Computed values

Within PET-OMat-S (machine-learned potential), rhombohedral CdCrTe2 in R3m, #160 is found to have a B0 of 38 GPa.
Within TPSS, cubic TaBiBa2O6 in Fm-3m, #225 (remark: doubtful: it includes the strain energy of another functional's geometry) is found to have a total energy with respect to the C2/m structure of 13.81 meV per atom.
rhombohedral FeF3 in R-3c, #167 (sheared by +3.38% between the [11-20] and [1-100] axes) was studied in DFT-PBE, where its largest on-site spin moment equals 4.027 Bohr magnetons. As measured, unstrained FeF3 (rhombohedral, R-3c) has an ordered moment of 4.45 μB (for Fe, neutron diffraction).
Within WC, hexagonal MnS in P6_3/mmc, #194 (sheared by +1.12% between the [1-100] and [0001] axes) is found to have a N(EF) of 0.089 states/eV per atom, a largest on-site spin moment of 3.675 Bohr magnetons, a ΔE vs. the undeformed cell of 0.275 meV per atom and a shear stress σs of 0.511 GPa. As measured, unstrained MnS (α, Fm-3m) has an ordered moment of 5 μB (for Mn, 4.2 K).
Within DFT-PBE, Na2HgO2 in I4/mmm (+0.8% biaxial strain in the (001) plane) is found to have a calculated smallest valence-to-conduction band gap at the same k-point of 1.838 eV.
Within PBE+D3(BJ), orthorhombic Sb2S3 in Pnma, #62 is found to have a formation energy from the elements of -0.38 eV per atom. Measurements on it find a formation enthalpy of -151.7 kJ/mol, or -0.3145 eV/atom (298 K, EMF of concentration cells).
HfSnS2Se2 in Pm (at 3 GPa) was studied in PBE+D3(BJ), where its unit-cell edge length a equals 5.655 Å, its b lattice parameter equals 3.655 Å, its cell parameter along the c axis equals 6.418 Å, its density equals 6.502 g/cm^3, its mean NN distance equals 2.573 Å and its shortest Se–neighbor distance in the first coordination shell equals 2.662 Å.
hexagonal VW3S8 in P-6m2, #187 was studied in PBE+D3(BJ), where its mean atomic volume equals 17.2 Å^3/atom.
monoclinic Pb3CdTeSe3 in Cm, #8 (at the lattice parameters of Pb3GeTeSe3) was studied in DFT-PBEsol, where its average DOS within approximately ±0.2 eV of the Fermi level equals 0.055 states/eV per atom.
Within DFT-PBEsol, rhombohedral Co2Zr2PSb in R3m, #160 is found to have an average electron effective mass of 2.11 m_e.
Within DFT-r2SCAN, tetragonal CdF2 in P4_2/mnm, #136 is found to have a hole effective mass (harmonic mean over directions) of 2.401 m_e.
Within DFT (LDA), Sb4Se3Te3 in Pmn21 (remark: doubtful: the gap is so narrow that the bands may be inverted) is found to have a hole effective mass (harmonic mean over directions) of 0.688 m_e.